Computed values

Q: What does PBE give for BGe6V10 (No. 162)?
A: The highest spin magnetic moment among all atomic sites is 0.000 μ_B.

Q: What does PBE give for cubic perovskite potassium iron(II) fluoride (remark: not the ground state)?
A: The highest spin magnetic moment among all atomic sites is 3.373 μ_B.
When it is measured, the ordered moment is 4.4 μB (perovskite, for Fe, neutron diffraction).

Task: estimate the PBE+U result for Ca2FeNbO6 (No. 11).
Answer: highest spin magnetic moment among all atomic sites 4.270 μ_B

Task: estimate the r2SCAN result for wolframite-type MnO4Re (No. 13).
Answer: highest spin magnetic moment among all atomic sites 4.420 μ_B

Task: estimate the PBEsol result for F4KNaNi (No. 107) (-2.4% (001) biaxial strain).
Answer: highest spin magnetic moment among all atomic sites 1.689 μ_B, strain energy 7.718 meV/atom and average of the two in-plane principal stresses (tension taken as positive) -3.480 GPa

Task: estimate the LDA result for Fe3Y (No. 166) (remark: doubtful: the result may owe much to the strain of another method's geometry).
Answer: highest spin magnetic moment among all atomic sites 2.199 μ_B
Experiment gives Fe3Y (R-3m) an ordered moment of 1.77 μB (polycrystal, for Fe, 2 K, mean over Fe sites).

Q: What does LDA give for MnSe2Zn (No. 8)?
A: The highest spin magnetic moment among all atomic sites is 4.432 μ_B.

Q: What does PBE+U give for As4Gd3IrNa3 (No. 186)?
A: The highest spin magnetic moment among all atomic sites is 6.980 μ_B.

Q: What does HSEsol give for Al2MnTe4 (No. 121) (strained +5.4% in shear between [001] and [100])?
A: The highest spin magnetic moment among all atomic sites is 4.430 μ_B.

Q: What does optB88-vdW give for CCrNTi (No. 160) (-1% (0001) biaxial strain) (remark: doubtful)?
A: The highest spin magnetic moment among all atomic sites is 1.518 μ_B.

Q: What does PBE give for MnO2Zn (No. 156) (alternating spin-up and spin-down (10-10) planes)?
A: The highest spin magnetic moment among all atomic sites is 4.078 μ_B.

Task: estimate the PBE result for Cr3Li2O8Te (No. 166).
Answer: highest spin magnetic moment among all atomic sites 2.938 μ_B

Task: estimate the r2SCANh result for MgMnTe2 (No. 115) (+2.4% strain along [001], no Poisson relaxation).
Answer: highest spin magnetic moment among all atomic sites 4.474 μ_B

Q: What does PBEsol give for chromium tantalate (CrTaO4) (No. 65) (-1% (001) biaxial strain)?
A: The highest spin magnetic moment among all atomic sites is 2.656 μ_B.

Task: estimate the PBE+U result for EuGeRh (No. 198).
Answer: highest spin magnetic moment among all atomic sites 6.740 μ_B

Task: estimate the PBE result for MnS (I-4m2).
Answer: highest spin magnetic moment among all atomic sites 3.927 μ_B
As measured, MnS (α, Fm-3m) has an ordered moment of 5 μB (for Mn, low temperature, neutron diffraction).

Q: What does PW91 give for a sheet of CrI3?
A: The highest spin magnetic moment among all atomic sites is 2.837 μ_B.

Q: What does MS2 give for praseodymium(III) oxide (Pr2O3) (No. 164) (-0.5% [0001] uniaxial strain)?
A: The highest spin magnetic moment among all atomic sites is 1.886 μ_B.

Q: What does PBE+U give for CaCoF6Li (No. 9)?
A: The highest spin magnetic moment among all atomic sites is 3.280 μ_B.

Task: estimate the PBE+U result for manganese chromite (MnCr2O4) (No. 141).
Answer: highest spin magnetic moment among all atomic sites 4.570 μ_B

Q: What does TASK give for K2NiO2 (No. 139) (-2.4% (001) biaxial strain)?
A: The highest spin magnetic moment among all atomic sites is 1.431 μ_B.

Q: What does PBE give for Mn2SSe (No. 156) (+0.8% (10-10) biaxial strain) (remark: not the ground state)?
A: The highest spin magnetic moment among all atomic sites is 4.734 μ_B, the strain energy is 0.555 meV/atom and the average of the two in-plane principal stresses (tension taken as positive) is 0.502 GPa.

Task: estimate the PBE+U result for Co3Cs2F9K (No. 194).
Answer: highest spin magnetic moment among all atomic sites 2.820 μ_B

Task: estimate the r2SCAN result for Co3LiO6 (No. 12).
Answer: highest spin magnetic moment among all atomic sites 0.585 μ_B

Q: What does PBE give for Y3VB7 (Cmcm)?
A: The highest spin magnetic moment among all atomic sites is 0.000 μ_B.

Task: estimate the PBE+U result for Co2Nb4O13Rb2 (No. 12).
Answer: highest spin magnetic moment among all atomic sites 2.730 μ_B

Task: estimate the B3LYP result for silver ferrite (AgFeO2) (No. 63).
Answer: highest spin magnetic moment among all atomic sites 3.974 μ_B

Q: What does r2SCAN give for AlO4PbV (No. 64)?
A: The highest spin magnetic moment among all atomic sites is 1.840 μ_B.

Task: estimate the LDA+U result for Cd4MnS5 (No. 160) (-3% (0001) biaxial strain).
Answer: highest spin magnetic moment among all atomic sites 4.446 μ_B

Task: estimate the LDA result for HfTi2VO8 (Pm).
Answer: highest spin magnetic moment among all atomic sites 0.937 μ_B

Task: estimate the HSE06 result for nickel niobate (NiNb2O6) (No. 136).
Answer: highest spin magnetic moment among all atomic sites 1.713 μ_B

Task: estimate the r2SCAN result for Be3F9FeNa (No. 188).
Answer: highest spin magnetic moment among all atomic sites 3.730 μ_B